Calculated properties

NbCoNiRu [Pmmm, orthorhombic] / DFT-r2SCAN / volume 13.0 Å³ per atom
Fr₂TcF₆ [P3̄m1, trigonal] / DFT-r2SCAN / volume 20.0 Å³ per atom
ErLuAg₂O₄ [P3̄m1, trigonal] / DFT-r2SCAN / volume 15.8 Å³ per atom
FrNa₂BS₃ [Pmmn, orthorhombic] / r2SCAN+rVV10 / volume 24.8 Å³ per atom
Na₂NpSnS₄ [P2/m, monoclinic] / DFT-r2SCAN / volume 23.7 Å³ per atom
Zn3V2TeO10 [P21/c] / DFT-r2SCAN / volume 13.6 Å³ per atom
Y₄Zn₂S [C2/m, monoclinic] / DFT-r2SCAN / volume 24.8 Å³ per atom
Ba2AuIn4Ga3 [P-4m2] / DFT-r2SCAN / volume 26.3 Å³ per atom
Na4AgF5 [Immm] / DFT-r2SCAN / volume 12.8 Å³ per atom
Sc₅Zr₅Sb₆ [Amm2, orthorhombic] / DFT-r2SCAN / volume 22.8 Å³ per atom
ErSnGe [Cmcm] / DFT-r2SCAN / volume 23.1 Å³ per atom
Sr₃TeO₆ [P2₁/c, monoclinic] / DFT-r2SCAN / volume 14.9 Å³ per atom [measured: Sr3TeO6 (P-1): volume = 14.36 Å³/atom (296 K, diffraction)]